When ordered Ge0.5Si0.5O2(100) surface [C2] (film 4.2 angstroms in thickness) is calculated with RPBE, the electron affinity is 3.84 eV. When GeSiN2O(100) surface [P2_1] (film 9.7 angstroms in thickness) is calculated with revPBE, the electron affinity is 3.74 eV. As measured, InSe (layered, R3m) has an electron affinity of 4.45 eV (few layers). When an ultrathin sheet of rhombohedral indium monoselenide (1L) is calculated with HSE06@PBE, the electron affinity is 4.15 eV. When YScN2(110) surface [P4/mmm] (film 21.3 angstroms in thickness) is calculated with PBE, the electron affinity is 3.15 eV. When a neutral Te_Se center in a sheet of ScSbSeTe2 (35-atom simulation cell) is calculated with PBEsol (remark: doubtful), the electron affinity is 3.92 eV. When an ultrathin sheet of GeSb2SeTe3 is calculated with PBEsol (remark: doubtful), the electron affinity is 4.13 eV. When Sn3SeTe2(010) surface [C2/m] (film 13.1 angstroms in thickness) is calculated with r²SCAN, the electron affinity is 3.88 eV. We ran LDA on the (11-20) surface of CdZnS2 [P3m1] (6.0 Å film) and found that its electron affinity is 4.32 eV. We ran PBE on tetragonal germanium dioxide(100) surface (film 6.6 angstroms in thickness) and found that its electron affinity is 6.05 eV. When an ultrathin sheet of MoSeTe [P3m1] (1L) is calculated with PBE+D3(BJ) (remark: doubtful), the electron affinity is 4.11 eV. When vacancy-ordered double perovskite rubidium hexabromostannate(111) surface [Fm-3m] (film 12.7 angstroms in thickness) is calculated with PBEsol, the electron affinity is 4.87 eV. We ran rVV10 on an ultrathin sheet of 3R-MoSSe [R3m] (2-layer stack) (remark: doubtful) and found that its electron affinity is 3.92 eV. When monoclinic GaAlO3(110) surface [C2/m] (film 8.7 angstroms in thickness) is calculated with PBEsol, the electron affinity is 4.11 eV. When TiSnO4(010) surface [Cmmm] (film 6.7 angstroms in thickness) is calculated with PBEsol, the electron affinity is 5.21 eV. In the lab, AlAs (F-43m) shows an electron affinity of 3.5 eV (300 K). We ran PBEsol on WZ aluminum arsenide(11-20) surface (film 10.0 angstroms in thickness) and found that its electron affinity is 3.98 eV. We ran HSE06@PBE on ordered Sn0.5Si0.5O2(010) surface [Pc] (film 10.7 angstroms in thickness) and found that its electron affinity is 4.80 eV. When lutetium nitride(001) surface [Fm-3m] (film 9.5 angstroms in thickness) is calculated with PBE+rVV10L, the electron affinity is 3.13 eV. We ran PBE on the (11-20) surface of Al2GaAs3 [P3m1] (6.0 Å film) and found that its electron affinity is 5.03 eV. When cesium strontium bromide(001) surface [Pnma] (film 8.1 angstroms in thickness) is calculated with HSE06@PBE, the electron affinity is 1.92 eV. We ran PBE on ordered In0.5Al0.5P0.5Sb0.5(11-20) surface [R3m] (film 8.5 angstroms in thickness) and found that its electron affinity is 3.93 eV. We ran r2SCAN+D3(BJ) on a sheet of MgSn2O3 [Cmc21] (2 layers) and found that its electron affinity is 3.76 eV. We ran LDA on antifluorite lithium selenide(111) surface (film 17.2 angstroms in thickness) and found that its electron affinity is 1.73 eV. When the (100) surface of YSc4N5 [C2/m] (9.4 Å film) is calculated with revPBE, the electron affinity is 2.61 eV. When ordered K0.5Rb0.5Au(110) surface [Fm-3m] (film 11.6 angstroms in thickness) is calculated with r2SCAN+rVV10, the electron affinity is 2.61 eV. We ran r²SCAN on the (11-20) surface of In4AlP3Sb2 [R3m] (6.4 Å film) and found that its electron affinity is 4.59 eV. Measurements on ZnS (cubic, F-43m) find an electron affinity of 3.9 eV (298 K). We ran LDA on 6H-zinc sulfide(10-10) surface (film 11.1 angstroms in thickness) and found that its electron affinity is 4.33 eV. When the (0001) surface of B6As [R-3m] (7.9 Å film) is calculated with r²SCAN, the electron affinity is 4.21 eV. We ran r²SCAN on the (0001) surface plane of lonsdaleite (carbon) [P6_3/mmc] (12.5 Å slab, dangling bonds saturated with H) and found that its electron affinity is 0.43 eV. When hexagonal lithium phosphide(11-20) surface (film 10.6 angstroms in thickness) is calculated with HSE06@PBE, the electron affinity is 3.01 eV. We ran PBE on a film, in (110) orientation, of indium arsenide (roughly 9 Å in thickness, outermost As sites occupied by N) and found that its electron affinity is 4.59 eV. In experiments on ZnSe (F-43m), the electron affinity is 3.9 eV. When the (10-10) surface of wurtzite ZnSe [P63mc] (7.0 Å film) is calculated with LDA, the electron affinity is 3.99 eV. When rock-salt lithium chloride(001) surface [Fm-3m] (film 12.8 angstroms in thickness) is calculated with PBEsol, the electron affinity is 1.13 eV.